r²SCAN predicts that LiSbSe2 (space group R-3m) has a volume of 23 A^3/atom.

r²SCAN predicts that Al₅PAs₃Sb (space group Imm2) has a volume of 24 A^3/atom.

r²SCAN predicts that In₂Ga₂PSb₃ (space group P3m1) has a volume of 30 A^3/atom.

SCAN+rVV10 predicts that CH₇N₇O₄ (space group Pc) (at 1.5 GPa) has a volume of 8 A^3/atom. As measured, CH7N7O4 (Pc) at ambient pressure has a volume of 9.59 Å³/atom (293 K, diffraction).

PET-OMat-S+D3(BJ) (machine-learned potential) predicts that O (oxygen) (space group P4₂/mnm) has a volume of 20 A^3/atom.

HSE predicts that Mg₃ZnS₄ (space group P-43m) has a volume of 22 A^3/atom.

r²SCAN predicts that TiRh₃ (space group Pm-3m) has a volume of 14 A^3/atom. Experimentally, it has a volume of 13.96 Å³/atom (diffraction).

GGA-PBEsol gives Ca₃Cu₂O₅ (space group Immm) ((010) plane strained biaxially by +0.5%) a volume of 12 A^3/atom.

r²SCAN gives PdNiPtSi₂ (space group Pmc2₁) a volume of 13 A^3/atom.

r²SCAN predicts that MgHgGe₂P₄ (space group I-4) ([001] axis strained uniaxially by +1.2%) has a volume of 22 A^3/atom.

r²SCAN gives BaTa2Se2S4 (space group Cm) (at 2 GPa) a volume of 27 A^3/atom.

vdW-DF2 gives Ag₆AsPS₆ (space group R3) (at 1.5 GPa) a volume of 24 A^3/atom.

PET-OMAD-S (machine-learned potential) gives MgZn₆Se₅Te₂ (space group R3m) ((0001) plane strained biaxially by +1.6%) a volume of 25 A^3/atom.

GGA-PBEsol predicts that HfZrZn2Ga4 (space group I4/mmm) (-0.5% biaxial strain in the (110) plane) has a volume of 16 A^3/atom.

HSE predicts that Cs₂InBiBr₆ (space group Fm-3m) ((001) plane strained biaxially by -1%) has a volume of 41 A^3/atom.

HSE06+D3(BJ) predicts that ReF6 (space group R-3) (at 1 GPa) has a volume of 14 A^3/atom.

HSE06+D3 gives SbH₄Br (space group P4/nmm) a volume of 15 A^3/atom.

r²SCAN predicts that Zr₆C (space group P-31m) has a volume of 21 A^3/atom.

DFT-LDA predicts that Pb₃CdSe₄ (space group I4/mmm) (at 8 GPa) has a volume of 24 A^3/atom.

BEEF-vdW gives SnMoSSe₃ (space group Pm) a volume of 26 A^3/atom.

r²SCAN+D3(BJ) gives ZrTe₅ (zirconium pentatelluride) (space group Cmcm) ((001) plane strained biaxially by -1%) a volume of 33 A^3/atom.

PET-OMat-S (machine-learned potential) gives Pb₄Mg₂Se₅Te (space group P-3m1) a volume of 28 A^3/atom.

MACE-MPA-0 (machine-learned potential) gives MnCo₃Ga₂ (space group P-3m1) a volume of 12 A^3/atom.

N12 predicts that TaRhAu (space group I4mm) has a volume of 16 A^3/atom.

GGA-PBEsol predicts that AgCu2ZrSe4 (space group I-42m) has a volume of 23 A^3/atom.

GGA-PBEsol predicts that Tl₂WF₆ (space group P-3m1) has a volume of 17 A^3/atom.

r²SCAN gives HgZn4S2Te3 (space group R3m) (+0.5% biaxial strain in the (0001) plane) a volume of 26 A^3/atom.

r²SCAN predicts that Ti₈AgPdZn₂ (space group I4/mmm) ([001] axis strained uniaxially by -0.5%) has a volume of 16 A^3/atom.

r²SCAN gives MgCdHg₂Se₄ (space group Amm2) a volume of 29 A^3/atom.

GGA-PBEsol gives Y4AuAsSe2 (space group P2/m) (+1.6% uniaxial strain along [010]) a volume of 24 A^3/atom.

r²SCAN gives SnB₂VO₆ (space group R-3) ([0001] axis strained uniaxially by -0.8%) a volume of 11 A^3/atom.

PET-OMat-S (machine-learned potential) predicts that SnGe₅Pb₂ (space group Pmm2) has a volume of 30 A^3/atom.